Calculated properties

Task: estimate the DFT-PBEsol result for TaNbC2 [P4/mmm].
Answer: c13 132.1 GPa, c33 740.3 GPa, c44 178.0 GPa, Poisson's ratio (Hill) 0.223, longitudinal sound speed in the polycrystalline material 7.514 km s⁻¹ and polycrystalline transverse sound velocity 4.487 km s⁻¹

Q: What does DFT-HSE06 give for Hf2SSe3 [P3m1] (+2.4% uniaxial strain along [11-20])?
A: The calculated VBM–CBM gap is 1.12 eV.
Measurements on unstrained Hf2SSe3 (alloy, P-3m1) find a band gap of 1.35 eV (300 K, optical absorption edge).

Q: What does DFT-PBE give for HfTiFe2H2 [No. 38] (+0.8% biaxial strain in the (001) plane)?
A: The electronic DOS in a window of about ±0.2 eV centered on the Fermi energy is 0.775 states/eV per atom, the near-E_F spin polarization is -10.01 %, the E(ε) − E(0) is 1.174 meV per atom and the mean biaxial stress (tension positive) is 2.285 GPa.

Task: estimate the DFT-r2SCAN result for ZrSiC2 [No. 156] (-1.6% biaxial strain in the (0001) plane).
Answer: effective mass of electrons 0.72 m0

Q: What does DFT-PBE give for TiMo [No. 65] (-1% biaxial strain in the (001) plane)?
A: The longest Ti–X distance (X = first-shell neighbor) is 3.172 Å and the strain along the (001) plane normal is 1.128 %.

Task: estimate the DFT-r2SCAN result for Ge3Si3N8 [No. 44] (remark: doubtful: it includes the strain energy of another functional's geometry).
Answer: heat of formation -0.55 eV atom⁻¹

Task: estimate the DFT-PBEsol result for Lu2Ge2O5 [No. 164] (at 4 GPa).
Answer: effective mass of electrons 0.32 m0

Q: What does MACE-MPA-0 (machine-learned potential) give for ZrCoBi [No. 216] (-1.5% uniaxial strain along [001])?
A: The min. optical phonon freq. at Γ (imag. as negative) is 181.2 cm^-1.

Task: estimate the DFT-PBE result for W3MoS4Se4 [No. 6] (-1.5% uniaxial strain along [010]).
Answer: directionally averaged hole effective mass (harmonic mean) 0.811 m0

Task: estimate the DFT-PBEsol result for α-tin [No. 227].
Answer: bulk modulus K 42 GPa
Experimentally, Sn (Fd-3m) has a bulk modulus of 43 GPa (diamond cubic (alpha)).

Task: estimate the WC result for CdZn3S4 [No. 156].
Answer: heat of formation -0.76 eV atom⁻¹

Q: What does DFT-PBEsol give for TiSiC2 [P3m1] (P3m1 order with 25% unlike pairs)?
A: The heat of formation is -0.14 eV atom⁻¹.